Simulation summary

Formula, Space group, System, Functional, Remark, Volume [Å³/atom], expt.
ordered TaAs₀.₅P₀.₅, "Imm2, #44", -, r²SCAN, -, 16.6, -
CuAu-I ordered In₀.₅Ga₀.₅As, -, uniaxially strained by +2% along [110], PBE, -, 27.0, -
Cr2VTe4, C2/m, -, MACE-MPA-0 (machine-learned potential), -, 24.3, -
NbMoS₄, "R3m, #160", -, LDA, -, 17.3, -
SbF3, Fm-3m, -, PBE, -, 11.4, SbF3 (Ama2): volume = 16.76 Å³/atom (diffraction)
ScBN₂, "Pmma, #51", -, vdW-DF, -, 10.6, -
SnGeSi, "P3m1, #156", uniaxially strained by -3% along [112̄0], GFN1-xTB (tight binding), -, 25.9, -
KRbAl₂Ge₂O₈, "P3, #143", ε_biax = +2% in the (0001) plane, PBEsol, -, 16.4, -
AuCu₂, "I4/mmm, #139", uniaxially strained by +1% along [110], PET-MAD-S 1.6 (machine-learned potential), -, 13.6, -
TaNbCo6Al4, Pmm2, -, PET-OMat-S (machine-learned potential), -, 12.8, -
BaCaNb₂O₆, "Fm3̄m, #225", -, r²SCAN, -, 13.3, -
ordered Sn₀.₅Si₀.₅C, "P6₃mc, #186", -, PBE, -, 13.4, -
GeAs₂S₂Te₂, "Imm2, #44", P = 4 GPa, PET-MAD-S 1.6 (machine-learned potential), -, 23.3, -
Sn5Ge2Si3, R3m, +3% uniaxial strain along [0001], PBE, -, 29.3, -
Sn₂Ge₅C, "P3m1, #156", -, PBEsol, -, 22.8, -
CSi₃, "P3m1, #156", ε_biax = -1.2% in the (0001) plane, MACE-MPA-0 (machine-learned potential), doubtful: it relaxed to a cell whose proportions differ from the given one's by over 8%, 14.4, -